formula	space group	system	functional	remark	net magnetization [μB/atom]	measured
cobalt metal (Co)	-	slab model of the (111) surface, approximately 10 Å thick, with Pt on the outermost Co sites	DFT (LDA)	-	1.06	-
AgP2VSe6	C2	2D sheet, 2 monolayers	DFT (LDA)	-	0.20	-
MnVN2	R-3m	-	DFT-PBE	-	0.85	-
CoNi2Cu2	I4/mmm	-	DFT-PBEsol	-	0.51	-
NbCrN	P4/nmm	(100) surface, 7.5 Å film	DFT (LDA)	-	0.16	-
ordered CrBr2.5Cl0.5	-	2D sheet	PW91	-	0.75	-
NiCu (11-20) surface	P-6m2	t_film = 7.4 Å	DFT-PBEsol	doubtful	0.19	-
MnGa	-	(101) film, about 9 Å thick ({111} on the underlying cubic axes), with Sn for the outermost Ga	DFT-PBEsol	-	1.32	-
NiAs-type chromium(II) telluride (11-20) surface	-	t_film = 10.1 Å	DFT-PBEsol	-	1.72	-
orthorhombic manganese monophosphide (001) surface	Pnma	t_film = 8.8 Å	DFT-PBEsol	-	0.89	-
VMn3O8	R-3m	2D sheet, 2 monolayers	DFT-PBE	-	0.83	-
beta-manganese(II) pyrovanadate (110) surface	-	t_film = 10.2 Å	DFT-r2SCAN	-	0.91	-
Ce2TeI2	R-3m	2D sheet, 1-layer	LDA (VWN)	-	0.45	-
CdMnCl4	P2/m	2D sheet, 1-layer	DFT-HSE06	-	0.83	-
Fe2CoNi (110) surface	P4/mmm	t_film = 6.2 Å	revPBE	-	2.10	-
CoAgIr (100) surface	Imm2	t_film = 4.0 Å	DFT-PBEsol	-	0.88	-
Fe2Ni	-	(10-10) film, about 10 Å thick ({211} on the underlying cubic axes)	DFT (LDA)	-	1.97	-
BaNi2Bi2O8	R-3	-	DFT-PBEsol	-	0.13	-
CoNiCu (11-20) surface	P3m1	t_film = 4.9 Å	DFT-PBE	-	0.82	-
L10 CoNi	P4/mmm	-	DFT (LDA)	-	1.10	Co0.5Ni0.5 (alloy, Fm-3m): saturation moment per atom 1.14 μB
FeCo2	P-6m2	(11-20) surface, 3.7 Å film	DFT-r2SCAN	-	2.26	-
NiFe	P-6m2	-	DFT (LDA)	-	1.45	Fe0.5Ni0.5 (alloy, Fm-3m): saturation moment per atom 1.65 μB (magnetisation)
CrSiTe3	R-3	-	rVV10	-	0.60	saturation moment per atom 0.56 μB (single crystal, 2 K, vibrating sample magnetometry)
CoPtAuCu (110) surface	Pmm2	t_film = 4.4 Å	DFT-PBEsol	-	0.60	-
ordered TiCl1.5Br1.5	R3	-	r2SCAN+rVV10	-	0.25	-
chromous bromide (CrBr2)	C2/m	-	PBE+D3(BJ)	not the ground state	1.33	-
zirconium cobalt trihydride (ZrCoH3)	Cmcm	(100) surface, t_film = 3.5 Å	DFT-PBEsol	-	0.23	-
VBr3	R-3	-	DFT-HSE06	-	0.50	-
MnPtSb	F-43m	(110) surface, 8.8 Å film	DFT-PBEsol	-	1.37	-
Ba2MnO3 (001) surface	C2/c	t_film = 19.0 Å	HSE03	not the ground state	0.83	-
chromium monoantimonide (CrSb)	-	slab model of the (10-10) surface, approximately 10 Å thick, with P on the outermost Sb sites	DFT-PBEsol	-	1.50	-
La2Co2O3Se2	I4/mmm	-	DFT-r2SCAN	not the ground state	0.67	-